With r²SCAN, we obtain for the (100) surface of AcOCl in P4/nmm (8.4 Å film) an ionization energy of 5.49 eV.
With LDA+U, we obtain for NiWO4 in P2/c (remark: not the ground state) a largest spin moment on one atom of 1.651 μB. In the lab, it shows an ordered moment of 2.25 μB (for Ni, by neutron diffraction, on a single crystal).
With HSE, we obtain for the (100) surface of SrFeCoSi2 in I-4m2 (7.9 Å film) a net moment of 0.60 μB/atom.
Calculations on a (101̄0) slab of BaTiBi₃ in P6₃/mmc (19.5 Å thin film) with GGA-PBEsol yield a surface energy of 0.33 J/m2.